DFT results

- monoclinic CdCu2S3SeSi [Cm]: HSE06 theoretical least direct gap 2.10 eV, theoretical band gap with spin-orbit coupling 2.08 eV
- orthorhombic Se5V [Cmcm]: r²SCAN+D4 largest atomic moment 1.23 μB, magnetisation 0.00 T, size of the spin polarisation at Fermi level 0.00 %, lead of parallel spins over the best other order -8 meV per magnetic atom
- triclinic Hg7NbTe16Tl16 [P1]: r²SCAN+rVV10 volume 33 Å³/atom
- Hf2Zr3In3 [Immm]: r²SCAN magnetic moment 0.0 μB/atom
- zincblende MgSe: r²SCAN+rVV10, without spin-orbit coupling, averaged at 300 K, over all directions mean hole mass 1.29 mₑ
- tetragonal AgCu2S4Sb [I-42m]: HSE06 magnetic moment 0.0 μB/atom
- orthorhombic MoPd2(015) [Immm]: r²SCAN work function 4.8 eV
- Ni4SiP [Pnma]: r²SCAN theoretical band gap 0.0 eV
- monoclinic SSc2Se2 [C2/m], O_{i} defect: r²SCAN, against HSE06's band edges defect's acceptor level, above the valence-band top 1.22 eV, defect's deepest level, from the nearer band edge 0.31 eV
- orthorhombic In2S4Sr [Pnma]: HSE06 with spin-orbit coupling excess of the least direct gap over the band gap by HSE06 with spin-orbit coupling 0.14 eV, narrowing of HSE06's band gap by spin-orbit coupling 0.00 eV
- monoclinic CaSe4Tm2(10-1) [P2/m]: r²SCAN surface energy 0.5 J/m2
- hexagonal CW, compare: elements: PBEsol volume in PBEsol 10.29 Å³ per atom, formation energy in PBEsol -0.236 eV per atom [expt.: volume 10.32 Å³/atom (diffraction), formation enthalpy -40.2 kJ/mol (298 K)]
- NaGdF4 [P1]: r²SCAN volume 12 Å³/atom
- tetragonal ordered Cd0.75Zn0.25Te [I-42m], Cu_{Cd} defect: r²SCAN+rVV10, against HSE06's band edges defect's acceptor level, above the valence-band top 0.24 eV, defect's deepest level, from the nearer band edge 0.24 eV
- triclinic O10SrV4 [P-1]: r²SCAN+U (remark: the magnetic order is undecided) largest atomic moment 0.66 μB, magnetisation 0.12 T, lead of parallel spins over the best other order 0.0 meV per magnetic atom
- orthorhombic Bi3Ca3Rh2 [Cmcm]: r²SCAN+rVV10 formation energy -0.7 eV/atom
- orthorhombic AuNa2Sb2 [Cmcm]: r²SCAN+rVV10 density 6.04 g/cm³, cohesive energy 2.65 eV/atom, states at Fermi level 0.26 per eV per atom
- titanite-type CaO5Si2: r²SCAN+rVV10 shear modulus 68 GPa, Young's modulus 183 GPa
- Tl2ZnSnTe4 [I-42m]: HSE06 theoretical least direct gap 1.04 eV, theoretical band gap with spin-orbit coupling 0.84 eV, density 6.99 g/cm³, energy above competing phases -4 meV/atom
- FePd2Pt5 [I4/mmm]: r²SCAN magnetic moment 0.7 μB/atom
- monoclinic B16PoSe15 [Cm]: r²SCAN+D4 formation energy -0.2 eV/atom
- monoclinic Cu2MnNiO4 [P2/m], V_{Ni}^{0} defect: r²SCAN+U change of the net moment by a vacancy 3.96 μB
- trigonal In4O9Sc2 [P-3c1], Ag_{i} defect: a hydrogen-like model (on r²SCAN's band mass) (remark: a hydrogen-like estimate) defect's donor level, below the conduction-band bottom 0.02 eV
- triclinic BiMnO5V [P-1]: r²SCAN+U volume 14 Å³/atom
- hexagonal SnTi2 [P63/mmc]: r²SCAN elongation of the equilibrium shape 1.06, flatness of the equilibrium shape 1, share of the equilibrium shape on its main form of face 52 %, mean surface energy of the equilibrium shape 1.552 J/m², formation energy of a 5 nm particle -0.143 eV per atom, sphericity of the equilibrium shape 0.94
- tetragonal AgAlMg2Te4 [I-42m], H_{i} defect: r²SCAN+rVV10, against HSE06's band edges defect's deepest level, from the nearer band edge 1.18 eV, defect's donor level, below the conduction-band bottom 1.50 eV, defect's acceptor level, above the valence-band top 1.18 eV, formation energy of interstitial H⁺ at the valence-band top 0.72 eV
- Ga5Lu3O12 garnet, Br_{O} defect: the study of a defect in HSE06 (with r²SCAN's lattice and size correction) defect's donor level by HSE06, below the conduction-band bottom 0.38 eV, defect's acceptor level by HSE06, above the valence-band top 4.87 eV, defect's deepest level by HSE06, from the nearer band edge 0.38 eV
- orthorhombic AgAlCd2S4 [Pmn21]: r²SCAN+rVV10 bulk modulus 67 GPa
- manganotapiolite (MnO6Ta2): r²SCAN+U+rVV10 theoretical least direct gap 2.25 eV, theoretical band gap with spin-orbit coupling 2.24 eV
- tetragonal Ir3Y5(321) [P4/ncc]: r²SCAN surface energy 1.2 J/m2
- Hf3Cu4Ge2 [P-62m], (11-21) surface: learned potential, on a structure that it relaxed and DFT didn't adsorption energy of CO by a learned potential, on a structure that it relaxed and DFT didn't -1.82 eV
- monoclinic Cs4Fe2O5 [C2/c]: r²SCAN+U largest atomic moment 3.61 μB, magnetisation 0.00 T, lead of parallel spins over the best other order -136 meV per magnetic atom